{"compound": "rhombohedral ordered Bi₂Te₁.₅S₁.₅", "space_group": "R3m, no. 160", "method": "HSE06+D3", "net magnetization [μB per atom]": 0.00}
{"compound": "monoclinic LuYO₂(O₂)", "space_group": "Cm, no. 8", "method": "r2SCAN", "highest zone-centre vibrational wavenumber excluding the longitudinal-optical (LO) shift [cm-1]": 909, "wavenumber of the most intense Raman band in the 700–1400 cm⁻¹ region [cm-1]": 909, "Raman scattering efficiency of the strongest peak in the 700–1400 cm⁻¹ range [10⁻⁹ per cm and steradian]": 538.3, "area of the dominant Raman band in the 700–1400 cm⁻¹ window normalised to the whole-spectrum area [%]": 59, "differential Raman cross-section per unit volume summed over all non-LO lines between 700 and 1400 cm⁻¹ [10⁻⁹ per cm and steradian]": 538.3}
{"compound": "triclinic Cs₂Li₂TiO₄", "space_group": "P-1, no. 2", "method": "r2SCAN", "G [GPa]": 19, "Young's modulus (Y) [GPa]": 49}
{"compound": "trigonal ordered AgIn₀.₅Ga₀.₅O₂", "space_group": "P-3m1, no. 164", "system": "wavelength: 355, thickness: 2000, diameter: 80, bias: 5, gap: HSE06, bands: semilocal, hole mobility: 23", "method": "a photodiode's simulation (drift-diffusion from r2SCAN and HSE06, with an input set by hand)", "remark": "with an input set by hand", "photodetector bandwidth [GHz]": 2.39, "quantum efficiency under 355 nm illumination [%]": 50, "bandwidth × quantum efficiency [GHz]": 1.20, "photodiode saturation current density [A/cm²]": 356.9}
{"compound": "Cu2ZnSiSe3S", "space_group": "Cm", "method": "r2SCAN+rVV10", "ΔHf [eV atom⁻¹]": -0.52}
{"compound": "orthorhombic Ba₂Lu₂O₅", "space_group": "Ima2, no. 46", "method": "r2SCAN", "cell volume per atom [Å³ per atom]": 17.9}
{"compound": "rock-salt lead polonide", "method": "HSE06", "ΔHf [eV atom⁻¹]": -0.35}
{"compound": "orthorhombic La₃BiSe₆", "space_group": "Cmc2₁, no. 36", "method": "r2SCAN", "hydrostatic piezoelectric strain constant [pC/N]": 9.2, "minimum principal strain per unit electric field along the polar axis [pC/N]": -2.3, "highest piezoelectric charge constant in shear [pC/N]": 13.9, "maximum thickness-shear electromechanical coupling coefficient k² [%]": 2.0}
{"compound": "Pd5HgZn2", "space_group": "I4/mmm", "method": "r2SCAN+rVV10", "bulk modulus B0 [GPa]": 166}
{"compound": "triclinic ordered CuIn₀.₅Al₀.₅Se₁.₅S₀.₅", "space_group": "P1, no. 1", "method": "r2SCAN", "largest eigenvalue of κ_lat (r2SCAN, phonon BTE, T = 300 K) [W/mK]": 5.22}
{"compound": "orthorhombic La₂ZrS₅", "space_group": "Pnma, no. 62", "method": "r2SCAN", "bulk modulus B0 [GPa]": 79}
{"compound": "orthorhombic Ba₂CuF₆", "space_group": "Cmce, no. 64", "method": "r2SCAN+U", "cell volume per atom [Å³ per atom]": 15.1, "measured": "volume = 15.09 Å³/atom (diffraction)"}
{"compound": "tetragonal VNi₁₅Al₄", "space_group": "P4/mmm, no. 123", "method": "r2SCAN", "mass per unit volume [g cm⁻³]": 7.90, "energy relative to competing phases [meV per atom]": 0, "energy of cohesion [eV atom⁻¹]": 4.84, "total DOS at the Fermi energy [per eV per atom]": 0.49}
{"compound": "orthorhombic silver sulfide", "space_group": "Cmcm, no. 63", "method": "HSEsol", "remark": "without LO-TO splitting", "top zone-centre optical mode [cm-1]": 319}
{"compound": "rhombohedral ordered Cd₀.₈Zn₀.₂Se", "space_group": "R3m, no. 160", "method": "AMSET without the carriers' screening of phonons (r2SCAN's bands fitted to HSE06's, with spin-orbit coupling)", "electron mobility at 600 K (AMSET) [cm²/(V s)]": 159, "maximum n-type power factor at 600 K (AMSET) [μW/(cm K²)]": 4.0, "n-type Seebeck coefficient S (10¹⁹ cm⁻³, 600 K, AMSET) [μV/K]": -143, "peak dimensionless figure of merit for electron carriers at 600 K with an assumed phonon thermal conductivity κph": 0.20, "μe (AMSET, 600 K, second-best axis) [cm²/(V s)]": 162, "polar optical phonon scattering rate of electrons in the pure crystal at 600 K [per ps]": 80.5}
{"compound": "2H-WS2", "space_group": "P63/mmc", "system": "(0001) surface", "method": "r2SCAN+rVV10", "IP [eV]": 5.53, "measured": "WS2 (R3m): ionisation energy = 5.74 eV (film, 1 layer)"}
{"compound": "hexagonal SrNi₂Ir₃", "space_group": "P6/mmm, no. 191", "method": "r2SCAN", "bulk modulus B0 [GPa]": 195}
{"compound": "orthorhombic ZrGeTe₄", "space_group": "Cmc2₁, no. 36", "system": "(010) facet", "method": "r2SCAN+rVV10", "IP [eV]": 4.88}
{"compound": "Ga2SnO4", "space_group": "Ama2", "method": "r2SCAN", "net magnetization [μB per atom]": 0.00}
{"compound": "Ag2Au3Zn3", "space_group": "P4mm", "method": "r2SCAN", "cell volume per atom [Å³ per atom]": 16.1}
{"compound": "hexagonal HfBe₂", "space_group": "P6/mmm, no. 191", "system": "(10-12) facet", "method": "r2SCAN", "surface energy per unit area [J m-2]": 2.46}
{"compound": "orthorhombic ZnSiAsP", "space_group": "I2₁2₁2₁, no. 24", "method": "ensemble Monte Carlo (on r2SCAN's valleys corrected by HSE06)", "electron drift velocity reduction from E_peak to 2E_peak [%]": 9, "electron peak velocity v_peak [10⁷ cm/s]": 1.14, "E-field to attain 90% of max. electron velocity [kV/cm]": 33, "Monte Carlo electron mobility along the field [cm²/(V s)]": 730, "electron ⟨E⟩ at 100 kV/cm [eV]": 0.216, "mean electron velocity over the first 50 nm of travel (E = 100 kV/cm) [10⁷ cm/s]": 1.36}
{"compound": "monoclinic SbP₂O₇", "space_group": "P2₁/c, no. 14", "system": "(110) facet", "method": "r2SCAN", "remark": "perhaps lowered by a distortion", "surface energy per unit area [J m-2]": 0.95}
{"compound": "Y4Ni3Ir", "space_group": "Pmm2", "method": "r2SCAN", "cell volume per atom [Å³ per atom]": 20.5}
{"compound": "orthorhombic Sr₂Ti₃O₈", "space_group": "Cmm2, no. 35", "method": "r2SCANh", "net magnetization [μB per atom]": 0.00}
{"compound": "rhombohedral Bi₄Se₂S", "space_group": "R-3m, no. 166", "system": "gap: HSE06", "method": "Meep, on r2SCAN+D4", "mask-induced best-focus difference between two pitches [nm]": 17.7, "dense-line contrast of the mask [%]": 94.9}
{"compound": "ilmenite magnesium metastannate", "method": "a photodiode's simulation (drift-diffusion, with HSE06's gap and AMSET on r2SCAN's bands)", "bandwidth × quantum efficiency [GHz]": 0.00}
{"compound": "tetragonal Fe₆CoGe", "space_group": "P4/mmm, no. 123", "method": "r2SCAN", "G [GPa]": 71, "Young's modulus (Y) [GPa]": 187}
{"compound": "D019 Mn₃Ga", "method": "r2SCAN", "bulk modulus B0 [GPa]": 86}
{"compound": "MgGa2GeN4", "space_group": "I-42m", "method": "r2SCAN", "bulk modulus B0 [GPa]": 181}
{"compound": "tetragonal AgInGeSe₄", "space_group": "I-4, no. 82", "method": "r2SCAN", "cell volume per atom [Å³ per atom]": 26.7}
{"compound": "Ca2TaMoO6", "space_group": "P21/m", "method": "r2SCAN with independent particles and HSE06's gap, where absorption reaches 1 per μm", "remark": "by direct transitions alone, 0.16 eV above the indirect gap", "optical absorption edge taken at α = 1 μm⁻¹ [eV]": 2.32}